Calculated properties

With r2SCAN, we obtain for a (100) slab of α-WB (7.8 Å thick) a density of states within about 0.2 eV of the Fermi level of 0.551 states/eV per atom.
With LAK, we obtain for a sheet of MgS2C2O6F6 (space group R-3) (1 layer) an ionization potential of 8.5 eV.
With PBEsol, we obtain for neutral Cr on the Ti site (CrTi) in Hf$_2$TiCrN$_4$ (space group I$\bar{4}$m2) (32-atom simulation cell) a density of states within about 0.4 eV of the Fermi level of 0.449 states/eV per atom, a spin polarisation near the Fermi level of 9.16 %, a net spin moment of the cell of 11.22 μB and a largest spin moment on one atom of 2.298 μB.
Calculations on a (110)-oriented film of Ba$_2$MgAu (film thickness ~8 Å, plane indexed on the ordered lattice, Ni replacing the outermost Au atoms) with PBEsol yield a density of states within about 0.2 eV of the Fermi level of 1.078 states/eV per atom.
With r2SCAN+rVV10, we obtain for a free-standing 2D crystal of rhombohedral CrCl$_3$ (1 monolayer) a magnetic moment of 0.8 μB/atom.
With LDA, we obtain for ZrTi$_2$Pd$_4$Sb$_4$ (space group I$\bar{4}$2m) a computed band gap of 0.7 eV.
With PBEsol, we obtain for Y$_3$NbRu$_4$ (space group P4/mmm) a bulk modulus of 150 GPa.
Calculations on the (0001) surface of TaCo2Ni (space group R-3m) (6.2 Å film) with HSE06 yield a magnetic moment of 0.5 μB/atom.
Calculations on Li$_2$MnBr$_5$ (space group Cm) with r2SCAN yield a lattice constant a of 10.36 Å, a lattice constant b of 8.565 Å and a lattice constant c of 6.121 Å.
Calculations on ordered CaAl$_{0.5}$Ga$_{3.5}$ (space group C222) with MS-PBEl (remark: doubtful: it includes the strain energy of another functional's geometry) yield an energy of mixing from CaAl4 and CaGa4 in the I4/mmm structure of -9.352 meV/atom.
Calculations on a (100) slab of BaRhPtIn$_2$ (space group P4/nmm) (9.3 Å thick) with HISS+SOC yield a computed band gap of 0.0 eV.
Calculations on In substituting for Sb in HfTiSb (space group P4/nmm) (1 in 8) with HSE06 yield a density of states within about 0.4 eV of the Fermi level of 0.460 states/eV per atom.
With HSE06, we obtain for the (110) surface of Sc5Zn4Al (space group P4/mmm) (9.3 Å film) a computed band gap of 0.0 eV.
With PET-OMat-S (machine-learned potential), we obtain for the (11-20) surface of Cu2AsCl (space group P3m1) (6.6 Å film) a surface energy of 0.0 J/m2.
With r2SCAN, we obtain for Au at the Pd position (AuPd) (next to 3 Al and 8 Mg) in ordered Mg$_2$PdGa$_{0.5}$Al$_{0.5}$ (space group P$\bar{6}$m2) (1 out of 8) (remark: doubtful) a substitution energy of 0.3 eV.
With vdW-DF-cx, we obtain for Mg$_6$TeSe$_5$ (space group C2/m) (remark: doubtful: it includes the strain energy of another functional's geometry) an energy of mixing from MgSe and MgTe in the Fm-3m structure of 16.82 meV/atom.
Calculations on K$_2$TlCl$_3$ (space group Immm) with HISS yield a computed smallest direct gap of 5.277 eV.
With HSE06, we obtain for a (110) slab of CaC$_4$O$_4$ (space group I4$_1$/amd) (7.3 Å thick) a surface energy of 0.4 J/m2.
Calculations on Bi substituting for Re in Nb2WReSe8 (space group Pmm2) (1 in 4) with r2SCAN (remark: doubtful: it includes the strain energy of another functional's geometry) yield a substitution energy of 0.7 eV.
With LDA, we obtain for a (0001)-oriented film of Li (around 15 angstroms thick, outermost lithium swapped out for manganese) (remark: doubtful) a work function of 3.9 eV.
With r2SCAN+D3(BJ)-ATM+SOC, we obtain for Cl at the Se position (ClSe) (site 4 of 4) in TaW$_3$S$_4$Se$_4$ (space group Cm) (1 out of 8) a density of states within about 0.4 eV of the Fermi level of 0.172 states/eV per atom.
Calculations on PtAl$_4$Ga (space group P4/mmm) with MACE-MPA-0 (machine-learned potential) yield a volume of 18 Å³/atom.
Experiment gives undoped LaVO4 (monoclinic monazite, P21/c) a band gap of 3.5 eV (powder). With MVS, we obtain for Lu at the La position (Lu$_{La}$) in monazite-type LaVO$_4$ (1 out of 4) a computed widest gap near the Fermi level of 3.829 eV and a computed gap between filled and empty levels of 3.829 eV.
With PBEsol, we obtain for a (11$\bar{2}$0) slab of CsSrBr$_3$ (space group R3c) (4.2 Å thick) an electron affinity of 2.2 eV.